Calculations on Pb6SSe4Te (P3m1) with r2SCAN (remark: doubtful) yield a m_h* (harmonic average over directions) of 0.146 m_e. With SevenNet-l3i5+D3(BJ) (machine-learned potential), we obtain for SO3 (P21/c) (+1.5% biaxial strain in the (001) plane) an energy relative to the unstrained structure of 0.712 meV atom⁻¹ and an average in-plane normal stress (+ tensile, − compressive) of 0.533 GPa. With r2SCAN, we obtain for GeTiO4 (Cc) (remark: without LO-TO splitting) a maximum zone-center phonon frequency (no LO-TO splitting) of 1023 cm^-1. With HSE06, we obtain for alpha-tin an average DOS within approximately ±0.4 eV of the Fermi level of 0.040 states/eV per atom. Measurements on unstrained MnN (I4/mmm) find a = 2.994, c = 4.175 Å (synchrotron powder X-ray diffraction). With r2SCAN, we obtain for theta-manganese mononitride (I4/mmm) (-3% uniaxial strain along [110]) an a of 2.953 Å, a lattice parameter c of 4.159 Å, a theoretical density of 6.317 g/cc, a nearest-neighbor distance averaged over all atoms of 2.041 Å, a minimum distance from N to its nearest neighbors of 2.041 Å and a largest N–ligand distance in the first coordination shell of 2.134 Å. Calculations on Mg3InGaO6 (R3m) with PBEsol yield a Hill shear modulus of 53.30 GPa, an E_VRH of 142.1 GPa, a single-crystal elastic constant C11 of 217.5 GPa, a single-crystal elastic constant C12 of 118.3 GPa and a single-crystal elastic constant C13 of 95.89 GPa. With r2SCAN, we obtain for CaLa2Mg (P4/mmm) an average DOS within approximately ±0.2 eV of the Fermi level of 0.924 states/eV per atom, a Fermi velocity averaged over the Fermi surface of 2.660 10⁵ m/s, a direction-averaged Drude plasma frequency of 2.385 eV, a ħω_p,ab of 2.423 eV, a free-carrier plasma energy in the c direction of 2.309 eV and a direction-averaged resistivity scaling figure of merit (ρ_0λ) of 29.96 10⁻¹⁶ Ω m². Calculations on niobium germanium carbide MAX phase (P63/mmc) (on the lattice of Nb2AuC) with LDA yield an average DOS within approximately ±0.2 eV of the Fermi level of 0.478 states/eV per atom. Calculations on Na2GeSeTe (P21/m) with vdW-DF-cx yield a conduction-band effective mass of 0.26 m_e. With r2SCAN, we obtain for ZnTiN2 (P3m1) an average volume per atom of 10.6 Å³/atom. Calculations on Ga2CS (P-4m2) with PBEsol yield a single-crystal elastic constant C33 of 185.5 GPa, a single-crystal elastic constant C44 of 75.55 GPa, a polycrystalline longitudinal elastic wave velocity v_l of 6.426 km s⁻¹, a S-wave velocity of the polycrystalline material of 3.687 km s⁻¹ and a Debye temperature (elastic) of 487.6 K. With PET-OMAD-S+D3(BJ) (machine-learned potential), we obtain for Ir2SnPb3 (Pn-3m) (+1.5% shear strain between [001] and [110]) an energy relative to the unstrained structure of 0.289 meV atom⁻¹ and a σ_shear of 0.287 GPa. In experiments on unstrained NbN (phase not stated), the resistivity is 58 μΩ cm, the resistivity is 60 μΩ cm (293 K) and the electron–phonon coupling constant is 0.95 (femtosecond pump-probe reflectivity). Calculations on anti-NiAs-type niobium mononitride (-1.6% uniaxial strain along [0001]) with r2SCAN yield a frequency of the lowest Γ-point optical mode (negative values denote imaginary frequencies) of 177.9 cm^-1, a phonon-limited in-plane resistivity ρ_ab at 300 K of 17.32 μΩ cm, a c-axis resistivity due to electron-phonon scattering at 300 K of 13.65 μΩ cm, an electron-phonon coupling constant λ of 0.190 and an electron mean free path (EMFP) at 300 K of 15.65 nm. Calculations on In3B2As5 (R3m) with PBEsol yield a single-crystal elastic constant C44 of 27.99 GPa, a Poisson's ratio ν_H in the Hill approximation of 0.298, an empirical Vickers hardness estimate of 4.848 GPa, a polycrystalline longitudinal elastic wave velocity v_l of 4.473 km s⁻¹, a S-wave velocity of the polycrystalline material of 2.397 km s⁻¹ and a Debye temperature (elastic) of 284.4 K. With r2SCAN, we obtain for Rb3KI4 (Cmmm) (-2% biaxial strain in the (001) plane) a frequency of the lowest Γ-point optical mode (negative values denote imaginary frequencies) of 22.33 cm^-1, an average high-frequency dielectric constant of 2.697 and a long-wavelength index of refraction (isotropic average) of 1.642. Calculations on WTiSi3C5 (P3m1) with OFR2 yield an average volume per atom of 11.4 Å³/atom.